compound, symmetry, case, functional, remark, result, expt.
protoenstatite (magnesium metasilicate), -, -1.5% biaxial strain parallel to (010), MACE-MPA-0 (machine-learned potential), -, volume per atom 11.0 A^3/atom, "unstrained MgSiO3 (Pbcn): volume 10.76 Å³/atom (298 K, diffraction)"
Si5C4Ge, R3m, at 5 GPa, LDA, -, DOS near E_F (about ±0.2 eV) 0.222 states/eV per atom, -
SnBiSbSe4, -, sheet, HSE06@PBE, doubtful, E_vac − E_VBM 5.67 eV, -
Ti3Co3Ge2Si, P-6, -, MACE-MPA-0 (machine-learned potential), -, lowest zone-centre optic mode frequency (negative when imaginary) 83.86 cm^-1, -
hafnium(IV) nitride, I-43d, -, PBE, -, calculated E_g (direct) 1.934 eV, "Hf3N4 (cubic (c-Hf3N4), I-43d): band gap 1.8 eV"
YNiGa4, Cmcm, -, PBE, -, magnetization M 0.00 μB/atom, -
TiHf2C2N, P3m1, -, revPBE, -, DOS near E_F (about ±0.2 eV) 0.216 states/eV per atom, -
MoSSe, P-6m2, +2% biaxial strain in the (0001) plane, GFN1-xTB (tight binding), doubtful: it relaxed to a cell whose proportions differ from the given one's by over 8%, lowest zone-centre optic mode frequency (negative when imaginary) 16.99 cm^-1, -
Cl1 F3 Sr2, R3m, -, SevenNet-0 (machine-learned potential), -, bulk modulus 42 GPa, -
Ba1 I2 P1 Y1, P-6m2, under 6 GPa pressure, r²SCAN+rVV10, -, volume per atom 36.9 A^3/atom, -
ZrGeO4, Cmmm, -, HSE06@PBE, -, calculated band gap E_g 3.23 eV, -
Pb3ZnS2Se2, P3m1, -, HSE06, -, calculated E_g (direct) 2.049 eV, -
Mn3Ni3Ge2, R-3m, -, PBE, -, volume per atom 11.8 A^3/atom, -
Al1 Ga1 O3, Cm, -, PBE, -, E_form -2.38 eV per atom, -
MnTe, P63/mmc, -, WC+SOC, -, DOS near E_F (about ±0.2 eV) 0.417 states/eV per atom; average Fermi velocity 2.949 10⁵ m/s; max. atomic spin moment m_s 3.759 μB, "ordered moment 5 μB (NiAs type, for Mn)"
CaF2-type nickel disilicide, -, +1% biaxial strain parallel to (111), GFN1-xTB (tight binding), -, volume per atom 15.1 A^3/atom, unstrained NiSi2 (Fm-3m): volume 13.17 Å³/atom (diffraction)
ordered HgS0.5Te0.5, P3m1, using the Cd2STe cell parameters, PET-OMat-S (machine-learned potential), -, lowest zone-centre optic mode frequency (negative when imaginary) 17.00 cm^-1, -
ordered AgIn0.5Ga0.5O2, P-6m2, -, PBE, -, lowest zone-centre optic mode frequency (negative when imaginary) 18.43 cm^-1, -
Mo1 N2 Nb1, P4/mmm, using the HfNbN2 cell parameters, RPBE, -, calculated band gap E_g 0.00 eV, -
Bi1 O7 Ti8, Cmmm, -, MACE-MPA-0 (machine-learned potential), -, volume per atom 12.7 A^3/atom, -
Cl6 Cs2 Li1 Lu1, R-3m, -, CHGNet 0.3.0+D3(BJ) (machine-learned potential), -, volume per atom 28.3 A^3/atom, -
Al1 Ca1 Cu1 Li1, F-43m, -, SevenNet-l3i5 (machine-learned potential), without LO-TO splitting, highest phonon wavenumber at q = 0 (without LO–TO splitting) 323 cm^-1, -
C1 Hf1 N1 Ti1, R-3m, +2% axial strain in the [11-20] direction, PBEsol, -, length of lattice vector a 3.136 Å; c lattice constant 30.30 Å; calculated density 9.630 g/cc; ⟨d_NN⟩ 2.177 Å; minimum first-shell distance around C 2.177 Å; maximum first-shell bond length around carbon 2.239 Å, -
CsCaH3, Pm-3m, +2% biaxial strain in the (111) plane, r²SCAN+D4, -, volume per atom 19.9 A^3/atom, -